Pb2HgSnTeSe3 in Pm
functional: PET-MAD-S 1.6 (machine-learned potential)
volume per atom: 29.3 A^3/atom

Mg4Zn3O7 in R-3m, R-3m order with 43% unlike pairs
functional: BLYP
volume per atom: 10.2 A^3/atom

BaCa3O12 in C2
functional: SevenNet-l3i5 (machine-learned potential)
volume per atom: 14.2 A^3/atom

rock-salt GaAs in Fm-3m
functional: PBEsol
volume per atom: 18.7 A^3/atom
experimental value: GaAs (F-43m): volume = 22.59 Å³/atom (diffraction)

Hf2Mn3Ga in R-3m, at 5 GPa
functional: PBEsol
volume per atom: 13.9 A^3/atom

MnAuCoGe in F-43m
functional: HSE06
volume per atom: 15.5 A^3/atom

C10H14O4Pt in P-1
functional: rVV10
volume per atom: 9.2 A^3/atom
experimental value: volume = 9.54 Å³/atom (200 K, diffraction)

ZnSnSb2 in I-42d
functional: HISS
volume per atom: 31.1 A^3/atom